Computed values

Task: estimate the DFT-HSE06 result for L12 MnNi3 (+1% uniaxial strain along [110]).
Answer: net magnetic moment μ 1.46 μB per atom
When unstrained Ni0.75Mn0.25 (Pm-3m) is measured, the saturation moment per atom is 1.02 μB (atomically ordered).

Task: estimate the DFT-r2SCAN result for CaZn2SiAs [I4mm].
Answer: mean atomic volume 19.1 Å³/atom

Task: estimate the DFT (LDA) result for LiBeAs [P4/nmm] (+1.5% biaxial strain in the (100) plane).
Answer: mean atomic volume 14.0 Å³/atom
As measured, unstrained LiBeAs (P4/nmm) has a volume of 14.57 Å³/atom (diffraction).

Task: estimate the DFT-PBEsol result for Tl3InP2Sb2 [No. 5].
Answer: K0 46 GPa